Calculated properties

Q: What does r2SCAN give for orthorhombic CaRh₂O₄ (Pnma)?
A: The volume is 11 Å³ per atom.
Measurements on CaRh2O4 (Pnma) find a volume of 10.48 Å³/atom (diffraction).

Q: What does r2SCAN give for rhombohedral Mg₄HgS₅ (R3m)?
A: The volume is 23 Å³ per atom.

Task: estimate the r2SCAN result for Ruddlesden-Popper Ba2PbO4 (I4/mmm).
Answer: volume 18 Å³ per atom
As measured, Ba2PbO4 (I4/mmm) has a volume of 17.53 Å³/atom (diffraction).

Q: What does r²SCAN+rVV10 give for monoclinic Cu₂CdSnTe₃S (Cm)?
A: The volume is 27 Å³ per atom.

Q: What does r2SCAN give for monoclinic Gd(OH)₂Cl (P2₁/m)?
A: The volume is 12 Å³ per atom.
Measurements on it find a volume of 12.00 Å³/atom (141 K, diffraction).

Task: estimate the r2SCAN result for YMnS3 (Pnma).
Answer: volume 20 Å³ per atom

Task: estimate the r2SCAN result for hexagonal BaGaAsO (P6₃mc).
Answer: volume 23 Å³ per atom

Q: What does r2SCAN give for durangite (NaAl(AsO₄)F)?
A: The volume is 11 Å³ per atom.
When it is measured, the volume is 10.93 Å³/atom (diffraction).